DFT results

DFT-LDA predicts that Ge5SiN8 in I-4 (ε_biax = -1.2% in the (001) plane) has an average electron effective mass of 0.28 m_e. r2SCAN meta-GGA gives W2Mo2STe7 in Pm (uniaxial [100] strain of +2%) an average electron effective mass of 0.65 m_e. GGA-PBE predicts that InGaP2 in Cm (uniaxial [100] strain of +0.75%) has an average electron effective mass of 0.07 m_e. Experiment gives InGaP2 (alloy, F-43m) an electron mass of 0.092 m_e (film, optically detected cyclotron resonance). GGA-PBE predicts that GaAlO3 in Pmn21 has an average electron effective mass of 0.39 m_e. revPBE+D3(BJ) gives demicheleite-(Br) (BiSBr) (ε_biax = +2% in the (010) plane) an average electron effective mass of 0.40 m_e. GGA-PBEsol gives matlockite-type SrFBr (applied [001]–[110] shear of +1.8%) an average electron effective mass of 0.50 m_e. GGA-PBE predicts that CsNiP3O9 in R3 (remark: doubtful) has an average electron effective mass of 4.10 m_e. GGA-PBE predicts that MgHgS2 in R3m has an average electron effective mass of 0.09 m_e. GGA-PBE gives Tl2Ag2SnS4 in Ibam an average electron effective mass of 0.40 m_e. GGA-PBEsol predicts that Lu2GaAlO6 in Cm has an average electron effective mass of 0.36 m_e. GGA-PBE predicts that NaAgCl2 in R-3m has an average electron effective mass of 0.36 m_e. DFT-LDA gives CuBS2 in I-42d (-2.4% biaxial strain in the (001) plane) (remark: doubtful) an average electron effective mass of 0.46 m_e. r2SCAN+rVV10 predicts that InGaAl2O6 in Cm (ε_biax = +1% in the (001) plane) has an average electron effective mass of 0.30 m_e. GGA-PBEsol gives Li2SiO3 in Cmc21 an average electron effective mass of 0.55 m_e. DFT-LDA predicts that Ga3AlN4 in P3m1 (ε_biax = +1% in the (0001) plane) has an average electron effective mass of 0.22 m_e. MS2 predicts that NASICON-type RbSn2P3O12 has an average electron effective mass of 0.51 m_e. DFT-LDA gives Ga3AlO6 in Cm (ε_biax = -1.5% in the (010) plane) an average electron effective mass of 0.28 m_e. GGA-PBEsol gives K2ScBO4 in F-43m an average electron effective mass of 0.46 m_e. GGA-PBEsol predicts that TaVO5 in Pnma has an average electron effective mass of 0.69 m_e. GGA-PBE gives beta-Li2TiO3 (ε_biax = +1% in the (100) plane) (remark: doubtful) an average electron effective mass of 1.81 m_e. PBE+D3(BJ) gives Cd4TeS3 in P-43m (uniaxial [111] strain of +0.8%) an average electron effective mass of 0.09 m_e. LAK gives a 2D form of MoW3Te8 an average electron effective mass of 0.34 m_e. r2SCAN meta-GGA gives MgHgZn2Te4 in P-4m2 (uniaxial [100] strain of -0.75%) an average electron effective mass of 0.11 m_e. GGA-PBEsol gives KBiZr2O6 in I-42m an average electron effective mass of 0.47 m_e.